At the PBEsol level, Mn3GeC in I4/mcm (remark: doubtful) shows a unit-cell parameter a of 5.187 angstrom, a c-axis lattice parameter of 7.904 angstrom, a density ρ of 7.791 g/cm^3, an average nearest-neighbor distance ⟨dNN⟩ of 2.013 angstrom and an avg. distance from Ge to its 8 NNs of 2.487 angstrom. Experiment gives it a = 5.38, c = 8.068 Å (diffraction).
At the r²SCAN level, Ta3Mo2Fe in No. 123 shows a unit-cell parameter a of 3.186 angstrom, a c-axis lattice parameter of 9.440 angstrom, a density ρ of 13.70 g/cm^3, an average nearest-neighbor distance ⟨dNN⟩ of 2.737 angstrom and a shortest interatomic distance of 2.711 angstrom.
At the HSE06+D3 level, AgInP2Se6 in P-31c shows a unit-cell parameter a of 6.500 angstrom, a c-axis lattice parameter of 13.69 angstrom, a density ρ of 5.029 g/cm^3, an average nearest-neighbor distance ⟨dNN⟩ of 2.313 angstrom and an average interlayer distance d of 6.844 angstrom. When it is measured, a = 6.483, c = 13.33 Å (powder, X-ray diffraction).
At the HSE06 level, a Cd_Ge center in Ge2N2O in No. 8 (1 of 12 replaced) shows a unit-cell parameter a of 5.825 angstrom, a lattice parameter b of 9.558 angstrom, a c-axis lattice parameter of 5.186 angstrom, an average distance from the dopant site to its 4 nearest neighbors of 2.160 angstrom and a relative variation of the volume per atom of 3.906 %.
According to HSE06, Cs2AuBr7 in No. 139 has a unit-cell parameter a of 8.216 angstrom, a c-axis lattice parameter of 11.75 angstrom, a density ρ of 4.281 g/cm^3, an average nearest-neighbor distance ⟨dNN⟩ of 2.807 angstrom and a shortest interatomic distance of 2.444 angstrom.
According to r²SCAN, AgCuZnSnTe4 in No. 82 has a unit-cell parameter a of 6.274 angstrom and a c-axis lattice parameter of 12.39 angstrom.
According to r²SCAN, BaPtZnIn in No. 160 has a unit-cell parameter a of 4.519 angstrom and a c-axis lattice parameter of 18.06 angstrom.
At the r²SCAN level, D019 WIr3 in P63/mmc shows a unit-cell parameter a of 5.510 angstrom and a c-axis lattice parameter of 4.395 angstrom. Measurements on it find a = 5.499, c = 4.394 Å (powder, time-of-flight neutron diffraction).
At the r²SCAN level, Nb3Mo13 in No. 38 shows a unit-cell parameter a of 8.975 angstrom, a lattice parameter b of 6.367 angstrom and a c-axis lattice parameter of 8.974 angstrom.
According to HSE06, CuGa3As2Te2 in P-4m2 has a unit-cell parameter a of 4.113 angstrom, a c-axis lattice parameter of 11.84 angstrom, a density ρ of 5.621 g/cm^3, an average nearest-neighbor distance ⟨dNN⟩ of 2.507 angstrom and an avg. distance from As to its 4 NNs of 2.479 angstrom.
At the r²SCAN level, HfNi6Sn in P4/mmm shows a unit-cell parameter a of 3.697 angstrom and a c-axis lattice parameter of 7.352 angstrom.
At the r²SCAN level, a P_Te center (next to 3 Hg and 1 Mg) in MgHg2STe2 in No. 8 (1 of 12 replaced) shows a unit-cell parameter a of 14.73 angstrom, a lattice parameter b of 4.398 angstrom, a c-axis lattice parameter of 6.283 angstrom, an average distance from the dopant site to its 4 nearest neighbors of 2.485 angstrom and a relative variation of the volume per atom of -1.972 %.